With r2SCAN, we obtain for Pb4CdSTe4 in R-3m (under an applied pressure of 6 GPa) an a of 4.335 Å, a lattice parameter c of 52.73 Å, a calculated density of 8.611 g/cm3, a ⟨d_NN⟩ of 3.020 Å, a shortest S–neighbor distance in the first coordination shell of 2.925 Å and a distance from sulfur to the furthest atom in its first coordination sphere of 2.925 Å. With r2SCAN, we obtain for Sr3Lu2O5Te in P4/mmm a median of the optical transition energies of 6.800 eV. With evGW@r2SCAN, we obtain for Na2LaBiTeS3 in Pm (-0.5% strain applied along the [001] axis) a calculated E_g of 3.11 eV. With LDA, we obtain for BaNiZnH6 in P-6m2 an average volume per atom of 9.6 Å³ per atom. Calculations on Y3PS2 in P-3m1 with r2SCAN yield an a of 3.951 Å, a lattice parameter c of 9.646 Å, a calculated density of 4.606 g/cm3, a ⟨d_NN⟩ of 2.772 Å and a mean interatomic distance between phosphorus and its 6 nearest neighbouring atoms of 2.769 Å. With HSE06, we obtain for KAuTe in F-43m an average volume per atom of 29.7 Å³ per atom. As measured, KAuTe (P63/mmc) has a volume of 30.36 Å³/atom (diffraction). With PBEsol, we obtain for NiPt3Al8 in Pm-3m an incompressibility of 134 GPa. Calculations on Pb2Ge3 in Imma with PET-OMAD-S (machine-learned potential) yield a formation energy from the elements of 0.23 eV/atom. With LDA (VWN), we obtain for VS2 in R-3m a mean density of states in a window of roughly ±0.2 eV centred on E_F of 0.829 states/eV per atom, an average band velocity magnitude at E_F of 2.626 10⁵ m/s and a maximum site-projected spin moment of 0.028 Bohr magnetons. Calculations on Li2CdGeSe2Te2 in Fmm2 with LDA yield a calculated E_g of 0.47 eV. Calculations on CuAu-I-type platinum manganese with SCAN yield a total magnetic moment per atom of 0.00 μ_B/atom. Calculations on PbCdSn2Se4 in P2/m ((001) plane strained biaxially by -0.8%) with BEEF-vdW yield a strain energy of 0.849 meV atom⁻¹ and a mean in-plane stress σ_∥ (positive = tensile) of -0.554 GPa.